First-principles data

Crystal; Space group; System; Functional; Average volume per atom [Å^3/atom]; experiment
Ta3MoAsP3; #38; -; r2SCAN+D3(BJ)-ATM; 15.7; -
K3NaTe2; #115; -; optB88-vdW; 41.8; -
ZrHgSe2; R3m; -; r²SCAN; 28.9; -
VIr; Pm-3m; -; SCAN; 13.9; VIr (P4/mmm): volume = 14.00 Å³/atom (diffraction)
ZrNi2Ag3; #191; -; PBEsol; 16.2; -
Ru2PtNi; Cmmm; +1.6% biaxial strain in the (100) plane; r²SCAN; 13.6; -
In5PAsSb3; #44; -; r²SCAN; 31.8; -
RbAlO2; #122; -; PBEsol; 15.4; RbAlO2 (Fd-3m): volume = 15.47 Å³/atom (diffraction)
ZnCd2STe2; #156; -; r²SCAN; 29.8; -
Mg6LaSc; #123; -; r2SCAN-L; 23.9; -
HfZrIr2As2; #115; -; r2SCAN+D3(BJ); 18.8; -
Pt10PdAu; #12; -; PBEsol; 15.1; -
Zn2PdPt3Si4; #5; -; r2SCAN+SOC; 16.0; -
NH4At; #44; -; PBEsol; 16.9; -
Cu2Sb; #129; -; MS-PBEl; 15.9; volume = 16.28 Å³/atom (diffraction)
TiPd2Cd; P4/mmm; -; r²SCAN; 16.5; -
MgIrGa; #107; (001) plane strained biaxially by +2%; HSE06; 15.3; -
MoNi2Zn; P4/mmm; -; HSE06; 12.2; -
K4CdP2; #166; -; WC; 35.3; -
PtGeS2Se; #12; -; optB88-vdW; 23.2; -
NaSbW2O8; #82; -; MS-B86bl; 13.3; -
Si5C2Ge3; #160; -; MACE-MPA-0 (machine-learned potential); 16.7; -
wurtzite ZnS; #186; uniaxial [1-100] strain of -1.5%; WC; 19.1; unstrained ZnS (P63mc): volume = 19.81 Å³/atom (diffraction)
MoSn2Se6; #12; -; LDA; 22.7; -
InGaAlN3; #8; -; PET-OMAD-S (machine-learned potential); 12.3; -
RbKTe; P4/nmm; -; r²SCAN; 44.6; -
BaSrCuAg; #216; -; MS-PBEl; 31.1; -
CsCdClBr2; #11; -; r²SCAN; 35.0; -
YSnSb2; P4/mmm; -; AM05; 29.4; -
KSe8; #119; -; r²SCAN; 35.3; -
HfPtGa; P-6m2; -; PBEsol; 16.5; -
Pd3Se2; #155; -; WC; 18.7; -